1. Ca2Co3NiSr2 (space group Pm), superlattice with a 2 + 2 repeat: BEEF-vdW total magnetic moment per atom 0.31 μB per atom
2. GaGd3O (space group Pm-3m): r²SCAN total magnetic moment per atom 4.47 μB per atom
3. Co8MoPt2W (space group P-4m2), superlattice with a 1 + 1 repeat: r²SCAN (remark: doubtful) total magnetic moment per atom 1.01 μB per atom
4. MnPtS2Se2 (space group Cm), superlattice with a 1 + 1 repeat: PBEsol+SOC total magnetic moment per atom 0.49 μB per atom
5. AsPS2U2 (space group P4/nmm), superlattice with a 1 + 1 repeat: PBEsol+SOC (remark: doubtful) total magnetic moment per atom 0.48 μB per atom
6. tetragonal rutile O2V: LAK total magnetic moment per atom 0.33 μB per atom
7. AuNiPtZn (space group P4/mmm), superlattice with a 2 + 2 repeat: r2SCAN+SOC total magnetic moment per atom 0.16 μB per atom
8. MoO8Sn2W (space group Imm2), superlattice with a 1 + 1 repeat: BEEF-vdW total magnetic moment per atom 0.33 μB per atom
9. AlFe2Ti (space group Fm-3m): TASK (remark: doubtful) total magnetic moment per atom 0.80 μB per atom [measured: AlFe2Ti (phase not stated): saturation moment per atom = 0.0275 μB (4.2 K)]
10. CoCu2Ni2 (space group I4mm): HSE06 total magnetic moment per atom 0.63 μB per atom
11. Ga2NdSb (space group P4/mmm): r²SCAN total magnetic moment per atom 0.81 μB per atom
12. Fe2KSe2 (space group I4/mmm): r²SCAN total magnetic moment per atom 1.30 μB per atom
13. CoMnSi (space group Pnma): PBEsol total magnetic moment per atom 1.07 μB per atom
14. FeO2Sr (space group Cmcm): PBEsol total magnetic moment per atom 0.67 μB per atom
15. CrHfN2 (space group I4_1/amd): r2SCAN+rVV10 total magnetic moment per atom 0.70 μB per atom
16. FeRu2Sc3 (space group P4/mmm): HISS total magnetic moment per atom 0.38 μB per atom
17. TaNbFe4Pt2 (space group P4/mmm), 1 + 1 superlattice: vdW-DF total magnetic moment per atom 0.69 μB per atom
18. CoIrNb2Ni8 (space group P-4m2), superlattice with a 1 + 1 repeat: r²SCAN total magnetic moment per atom 0.35 μB per atom
19. Au2ScTi (space group Pmm2), superlattice with a 1 + 1 repeat: rMS-RPBEl total magnetic moment per atom 0.38 μB per atom
20. CuMnNaSeTe (space group P3m1), superlattice with a 1 + 1 repeat: r²SCAN total magnetic moment per atom 1.00 μB per atom
21. VSeS (space group P3m1), 3 + 3 superlattice: HSE06+D3(BJ) total magnetic moment per atom 0.37 μB per atom
22. Mn2FeIr2CoGa2 (space group P-4m2): LDA (VWN) total magnetic moment per atom 0.89 μB per atom
23. FePt2V (space group P4/mmm): LDA (remark: doubtful) total magnetic moment per atom 0.22 μB per atom
24. CaCe3S4 (space group Cmmm): PBEsol total magnetic moment per atom 0.28 μB per atom
25. AuNi3 (space group C2/m): r²SCAN total magnetic moment per atom 0.51 μB per atom [measured: Ni0.75Au0.25 (alloy, Fm-3m): saturation moment per atom = 0.32 μB (quenched solid solution, from saturation magnetisation extrapolated to 0 K)]
26. CrMn2O8W (space group C2/m), superlattice with a 2 + 2 repeat: HSE06 total magnetic moment per atom 0.83 μB per atom
27. Fe2Ga (space group P-3m1): HSE06 total magnetic moment per atom 1.72 μB per atom
28. full-Heusler Co2FeGa: PBEsol+SOC total magnetic moment per atom 1.25 μB per atom [measured: saturation moment per atom = 1.26 μB]
29. NdSeF (space group P4/nmm): PBEsol+U+SOC total magnetic moment per atom 0.98 μB per atom
30. Cr2Ru3Rh3Zn4 (space group Pmmm), 1 + 1 superlattice: PBEsol total magnetic moment per atom 0.16 μB per atom
31. CsO2Tm (space group R-3m): r²SCAN total magnetic moment per atom 0.50 μB per atom
32. Fe3Ge (space group Fm-3m): PBEsol total magnetic moment per atom 1.31 μB per atom [measured: saturation moment per atom = 1.323 μB (saturation magnetisation)]